Simulation summary

We ran HSE06+D3 on xenon (Xe) (P6_3/mmc) (at 2 GPa) and found that its volume per atom is 49.0 Å³ per atom.
When ZnCd4SeTe4 (I-4m2) is calculated with AM05, the volume per atom is 31.7 Å³ per atom.
When Mo4W3 (Fmm2) is calculated with DFT-r2SCAN, the volume per atom is 15.8 Å³ per atom.
When Y2NiPdSi (Imm2) is calculated with DFT-r2SCAN, the volume per atom is 19.0 Å³ per atom.
When In2CS (I-42d) is calculated with MACE-MPA-0 (machine-learned potential), the volume per atom is 20.8 Å³ per atom.
When tetrafluoromethane phase II (at 3 GPa) is calculated with r2SCAN+D3(BJ), the volume per atom is 10.4 Å³ per atom. Measurements on CF4 (C2/c) at ambient pressure find a volume of 13.28 Å³/atom (diffraction).
We ran MACE-MPA-0 (machine-learned potential) on Sn8AuAg (C222) and found that its volume per atom is 26.3 Å³ per atom.
We ran DFT-PBEsol on Ge2N2O (Imm2) (-1% (100) biaxial strain) and found that its volume per atom is 13.6 Å³ per atom. As measured, unstrained Ge2N2O (Cmc21) has a volume of 13.68 Å³/atom (diffraction).
We ran PET-OMat-S (machine-learned potential) on LaV2B2 (I4/mmm) and found that its volume per atom is 15.3 Å³ per atom.
We ran DFT-r2SCAN on InGa2B2Bi5 (R3m) (+2.4% (0001) biaxial strain) and found that its volume per atom is 29.7 Å³ per atom.
We ran DFT-PBEsol on NbZr4C3N2 (R-3m) and found that its volume per atom is 12.0 Å³ per atom.
When In2AgMnTe4 (I-42m) is calculated with HSE12s, the volume per atom is 35.5 Å³ per atom.